{"formula": "VSeBr", "sg": "P21/m", "case": "at 6 GPa", "xc": "HSE06+D3", "calculated electronic band gap [eV]": 0.97}
{"formula": "Al2Ge2O7", "sg": "#12", "xc": "DFT-PBEsol", "remark": "without LO-TO splitting", "highest-frequency Γ mode without LO–TO splitting [cm⁻¹]": 1099}
{"formula": "Ga6NP2As3", "sg": "#156", "xc": "DFT-PBEsol", "calculated electronic band gap [eV]": 0.00}
{"formula": "CuAg2C3N3S3", "sg": "Cm", "case": "+3.6% biaxial strain in the (001) plane", "xc": "DFT-r2SCAN", "lowest zone-center optical phonon frequency (negative if imaginary) [cm⁻¹]": 30.25, "⟨ε∞⟩": 3.585, "long-wavelength refractive index n∞ averaged over polarisation directions": 1.893}
{"formula": "Ti2PtRe", "sg": "P4/mmm", "xc": "DFT-r2SCAN", "ΔHf [eV per atom]": -0.78}
{"formula": "InGa3PSb3", "sg": "#156", "case": "+2% strain applied along the [0001] axis", "xc": "DFT-r2SCAN", "strain energy Es [meV atom⁻¹]": 3.962, "σ_uniaxial (tensile > 0) [GPa]": 2.244}
{"formula": "BaIr2As2", "sg": "#139", "xc": "PET-MAD-S 1.6 (machine-learned potential)", "shear modulus (VRH average) [GPa]": 44.46, "Young's modulus (Voigt–Reuss–Hill average) [GPa]": 114.0, "elastic stiffness constant C11 [GPa]": 190.0, "elastic stiffness constant C12 [GPa]": 62.63, "elastic stiffness constant C13 [GPa]": 50.38, "elastic stiffness constant C33 [GPa]": 109.5}
{"formula": "Fr2BaSrF6", "sg": "Fm-3m", "case": "-1% biaxial strain in the (111) plane", "xc": "DFT-r2SCAN", "lowest zone-center optical phonon frequency (negative if imaginary) [cm⁻¹]": -67.05}
{"formula": "InBiSe2", "sg": "#160", "xc": "r2SCAN+SOC", "ΔHf [eV per atom]": -0.34}
{"formula": "paraelectric BaAl2O4", "measured": "BaAl2O4 (P63): formation enthalpy -557.88 kcal/mol, or -3.456 eV/atom (298 K)", "xc": "r2SCAN+D3(BJ)", "remark": "doubtful: it includes the strain energy of another functional's geometry", "ΔHf [eV per atom]": -3.35}
{"formula": "ScZrRu2", "sg": "#225", "xc": "AM05", "ΔHf [eV per atom]": -0.59}
{"formula": "SiC", "sg": "Cmmm", "case": "at 3 GPa", "measured": "SiC (3C (zinc blende), F-43m) at ambient pressure: highest zone-centre phonon 797.5 cm⁻¹ (292 K, FTIR reflectance)", "xc": "r2SCAN+D3(BJ)", "remark": "doubtful: the k-mesh, or the interpolation on it, may be too coarse; without LO-TO splitting", "highest-frequency Γ mode without LO–TO splitting [cm⁻¹]": 1460}
{"formula": "GaAlNP", "sg": "#156", "case": "at p = 4.5 GPa", "xc": "MS-B86bl", "atomic volume [Å^3/atom]": 15.2}
{"formula": "LiPbBi", "sg": "#129", "xc": "PET-OMAD-S+D3(BJ) (machine-learned potential)", "shear modulus (VRH average) [GPa]": 14.06, "Young's modulus (Voigt–Reuss–Hill average) [GPa]": 38.04, "elastic stiffness constant C11 [GPa]": 66.06, "elastic stiffness constant C12 [GPa]": 38.43, "elastic stiffness constant C13 [GPa]": 27.00, "elastic stiffness constant C33 [GPa]": 70.24}
{"formula": "HfTi3Zn2", "sg": "#164", "case": "lattice parameters set to HfTi3Al2 values", "xc": "DFT-PBEsol", "average nearest-neighbor distance [angstrom]": 2.695, "mean distance d_avg of the 11 nearest atoms from the Zn site [angstrom]": 2.860}
{"formula": "ZnNi2Cu3", "sg": "#191", "xc": "r2SCAN+rVV10", "atomic volume [Å^3/atom]": 12.4}
{"formula": "NiIn2", "sg": "#225", "xc": "DFT (LDA)", "atomic volume [Å^3/atom]": 18.4}
{"formula": "SrTiPt2Ga", "sg": "I-4m2", "xc": "PET-MAD-S 1.6 (machine-learned potential)", "atomic volume [Å^3/atom]": 20.2}
{"formula": "LaCu2Pt3", "sg": "Cmmm", "xc": "DFT-PBEsol", "calculated electronic band gap [eV]": 0.00}
{"formula": "BaCa5Sr3Mg3", "sg": "#35", "xc": "DFT-PBEsol", "bulk modulus B [GPa]": 17}
{"formula": "CdPtSn2O6", "sg": "#65", "case": "-0.75% strain applied along the [001] axis", "xc": "DFT-PBEsol", "atomic volume [Å^3/atom]": 12.6}
{"formula": "Nb10CoIr", "sg": "C2/m", "xc": "optB88-vdW", "remark": "doubtful: it includes the strain energy of another functional's geometry", "ΔHf [eV per atom]": -0.14}
{"formula": "CsNa2InCl6", "sg": "#146", "xc": "optB88-vdW", "remark": "doubtful", "hole effective mass mh* harmonically averaged over directions [m0]": 3.738}
{"formula": "BiTeF", "sg": "#186", "case": "(0001) biaxial strain, ε∥ = +2%, ε⊥ = 0", "xc": "DFT-HSE06", "calculated minimum direct energy gap [eV]": 2.005, "strain energy Es [meV atom⁻¹]": 6.528, "mean biaxial stress (tension positive) [GPa]": 1.744}